Computed values

## lead copper titanium sulfide PbCu2TiS4 (space group I222, #23), P = 3 GPa
evGW@r²SCAN results
theoretical direct band gap: 1.067 eV

## intermetallic Pt3AgCu2Al2 (space group Pmmm, #47)
GGA-PBEsol results
remark: without LO-TO splitting
highest phonon wavenumber at q = 0 (without LO–TO splitting): 334 cm^-1

## nickel carbodiimide (space group Cmcm, #63)
SevenNet-l3i5 (machine-learned potential) results
heat of formation: 0.25 eV/atom

## Mg3SnSi2O8 (space group C2/m, #12), +1% (100) biaxial strain
HSE06 hybrid DFT results
atomic volume: 12.2 Å3/atom

## intermetallic Al3Mo13 (space group Amm2, #38)
r2SCAN meta-GGA results
electronic density of states near the Fermi level (within about 0.4 eV): 0.627 states/eV per atom

## molybdenum indium carbide Mo2InC (space group P63/mmc, #194)
AM05 results
electronic density of states near the Fermi level (within about 0.2 eV): 0.629 states/eV per atom

## In7GaSe4S4 (space group P3m1, #156), +1.5% (0001) biaxial strain
GW (G0W0 from r²SCAN) results
theoretical bandgap: 1.28 eV

## C12H10N2Te2 (space group P1, #1), P = 1.5 GPa
rVV10 results
remark: without LO-TO splitting
highest phonon wavenumber at q = 0 (without LO–TO splitting): 3047 cm^-1

## wurtzite cadmium telluride (space group P63mc, #186)
GGA-PBEsol results
theoretical direct band gap: 0.684 eV
lab value: CdTe (P63mc): band gap 1.47 eV (film, UV-Vis absorption)

## barium aluminum tin phosphide Ba2AlSnP (space group P21/m, #11)
SevenNet-0 (machine-learned potential) results
atomic volume: 35.9 Å3/atom

## copper cadmium oxide Cu2CdO4 (space group I41/a, #88)
DFT-LDA results
theoretical bandgap: 0.28 eV

## MgZn4STe4 (space group I-4m2, #119), +4.5% uniaxial strain parallel to [110]
GGA-PBEsol results
conduction-band effective mass: 0.11 m₀

## calcium lutetium oxide CaLu2O4 (space group Fd-3m, #227)
r2SCAN meta-GGA results
arithmetic mean of the Voigt and Reuss shear moduli: 51.66 GPa
aggregate Young's modulus Y (VRH): 136.9 GPa
elastic constant C11: 176.0 GPa
elastic constant C12: 107.3 GPa
elastic constant C44: 67.97 GPa

## Zr4MoCN4 (space group Imm2, #44)
GGA-PBEsol results
heat of formation: -1.49 eV/atom

## CZTS (space group Pmc21, #26)
PET-OMat-S+D3(BJ) (machine-learned potential) results
heat of formation: -0.49 eV/atom
lab value: Cu2ZnSnS4 (I-4): formation enthalpy -467.6 kJ/mol

## germanium dioxide (space group C2/m, #12)
r2SCAN meta-GGA results
remark: doubtful
hole conductivity effective mass (directional harmonic mean): 3.595 m₀

## mercurous azide (space group P21/c, #14), P = 1.5 GPa
optB88-vdW results
theoretical bandgap: 2.31 eV

## Ge4SSe2Te (space group P4/mmm, #123)
r2SCAN meta-GGA results
a-axis length: 4.020 Å
lattice constant c: 11.28 Å
ρ: 5.540 g/cm3
avg. NN distance r_NN: 2.748 Å

## delafossite RhPdO2
PBEsol+DMFT results
largest paramagnetic-state d-shell local moment at long times: 0.090 μ_B
max. d-shell μ_inst: 1.033 μ_B
ratio of the quasiparticle effective mass to the band mass: 1.275

## RhBiSe (space group P213)
HSE06 hybrid DFT results
atomic volume: 20.8 Å3/atom

## intermetallic TiVIr6 (space group P-6m2, #187)
r2SCAN meta-GGA results
electronic density of states near the Fermi level (within about 0.2 eV): 0.530 states/eV per atom
arithmetic mean of the Voigt and Reuss shear moduli: 187.4 GPa
aggregate Young's modulus Y (VRH): 472.9 GPa
elastic constant C11: 609.5 GPa
elastic constant C12: 191.3 GPa
elastic constant C13: 182.3 GPa

## Hg4STe3 (space group P-43m), -0.75% biaxial strain in the (001) plane
r2SCAN meta-GGA results
ρ: 7.667 g/cm3
avg. NN distance r_NN: 2.702 Å
min. S–1NN distance: 2.624 Å
maximum distance from S to its first-shell neighbors: 2.624 Å
perpendicular strain ε_⊥ along the (001) normal: 1.083 %

## Cu4SiGeTe6 (space group Cm, #8), -2.4% (100) biaxial strain, out-of-plane dimension fixed
GGA-PBEsol results
electronic density of states near the Fermi level (within about 0.4 eV): 0.207 states/eV per atom
strain energy per atom: 13.76 meV atom⁻¹
mean in-plane stress (negative in compression): -3.780 GPa

## MgCuSTe (space group P4/mmm, #123), P = 3 GPa
GGA-PBEsol results
atomic volume: 18.6 Å3/atom

## intermetallic Co2NiCu5 (space group C2/m, #12)
GGA-PBEsol results
atomic volume: 11.0 Å3/atom

## BeCu2GeSe4 (space group I-42m, #121)
PET-OMAD-S (machine-learned potential) results
atomic volume: 19.9 Å3/atom

## molybdenum cobalt silicide MoCo5Si4 (space group P4/mmm, #123)
GGA-PBEsol results
electronic density of states near the Fermi level (within about 0.2 eV): 0.665 states/eV per atom
spin polarization P close to the Fermi level: 0.53 %
arithmetic mean of the Voigt and Reuss shear moduli: 75.67 GPa
aggregate Young's modulus Y (VRH): 206.2 GPa
elastic constant C11: 367.6 GPa
elastic constant C12: 139.5 GPa

## MnFe3Co2Pd4 (space group Pmm2)
HSE03 results
electronic density of states near the Fermi level (within about 0.2 eV): 0.433 states/eV per atom
spin polarization P close to the Fermi level: -51.78 %
largest atomic spin magnetic moment: 3.926 μ_B

## intermetallic CsKInBi (space group R3m, #160), P = 2 GPa
HSE06 hybrid DFT results
atomic volume: 39.4 Å3/atom

## NaLiCoS2 (space group Cm)
PET-OMat-S (machine-learned potential) results
arithmetic mean of the Voigt and Reuss shear moduli: 24.56 GPa
aggregate Young's modulus Y (VRH): 60.98 GPa
highest Γ-point phonon frequency of the simulation cell: 452.8 cm^-1
polycrystalline Poisson's ratio ν (Hill average): 0.241
longitudinal sound velocity v_l (polycrystalline): 5.021 km s⁻¹
transverse acoustic velocity v_T in polycrystalline form: 2.932 km s⁻¹

## Ge2Si2C (space group Imm2, #44)
PET-OMat-S (machine-learned potential) results
arithmetic mean of the Voigt and Reuss shear moduli: 61.32 GPa
aggregate Young's modulus Y (VRH): 152.3 GPa
polycrystalline Poisson's ratio ν (Hill average): 0.242
theoretical Vickers hardness (H_v, empirical model): 9.259 GPa
longitudinal sound velocity v_l (polycrystalline): 6.633 km s⁻¹
transverse acoustic velocity v_T in polycrystalline form: 3.869 km s⁻¹

## K3BiAs6Se12 (space group P-3), +1% uniaxial strain along [1-100]
r2SCAN meta-GGA results
conduction-band effective mass: 0.36 m₀